First-principles data

We ran r2SCAN meta-GGA on NbFeP (Pnma) and found that its formation energy is -0.79 eV/atom. When Hf3Rh3Ge2Si (P-62m) is calculated with r2SCAN meta-GGA, the density is 11.72 g/cm³, the energy above competing phases is 4 meV/atom, the cohesive energy is 6.31 eV/atom and the states at Fermi level is 0.63 per eV per atom. We ran r2SCAN+rVV10 on Cl₄KTl (I4₁/a) (remark: without LO-TO splitting) and found that its highest zone-center phonon frequency is 285 cm-1. We ran r2SCAN meta-GGA on Mg₂O₇V₂ (C2/m) and found that its volume is 12.0 Å³/atom. Measurements on Mg2O7V2 (P-1) find a volume of 12.13 Å³/atom (diffraction). We ran at 0 K, r2SCAN on BaF₄Zn (Cmc2₁) and found that its largest clamped Pockels coefficient r is 1.39 pm/V, its clamped n³r in the best direction is 5.1 pm/V and its largest clamped n³r over the permittivity along the field is 0.47 pm/V. We ran AMSET (r2SCAN's bands fitted to HSE06's, with spin-orbit coupling) on zinc blende GaN (temperature: 300, bands: hse06, carriers: electrons, doping: 19) and found that its mobility of electrons at 300 K by AMSET is 1712 cm²/(V s), its mobility of electrons at 300 K by AMSET along the second-best axis is 1712 cm²/(V s), its share of polar phonons in the pure crystal's scattering of electrons at 300 K is 84 %, its rate at which polar phonons scatter electrons in the pure crystal at 300 K is 4.3 per ps, its mobility with 10¹⁹ electrons per cm³ at 300 K by AMSET is 336 cm²/(V s) and its conductivity with 10¹⁹ electrons per cm³ at 300 K by AMSET is 538 S/cm. When GaN (F-43m) is measured, the electron mobility is 760 cm²/(V s) (β, 300 K). When Br₄InLi (I4̄) is calculated with r2SCAN+rVV10, the highest vibration at Γ, without the longitudinal shift is 325 cm⁻¹, the strongest Raman line between 120 and 400 cm⁻¹ is 189 cm⁻¹, the scattering efficiency of the strongest Raman line between 120 and 400 cm⁻¹ is 514.8 10⁻⁹ per cm and steradian, the scattering efficiency of all the Raman lines between 120 and 400 cm⁻¹, longitudinal ones aside is 568.7 10⁻⁹ per cm and steradian and the share of the strongest Raman line between 120 and 400 cm⁻¹ in the spectrum's area is 40 %. We ran r2SCAN+D4 on PtHfSe2S2 (R-3m) and found that its lattice thermal conductivity in r2SCAN with dispersion forces at 300 K in the best direction is 38.6 W/(m K) and its share of the heat-carrying phonons' scattering that is by four-phonon collisions at 300 K by the Boltzmann equation in r2SCAN is 8 %.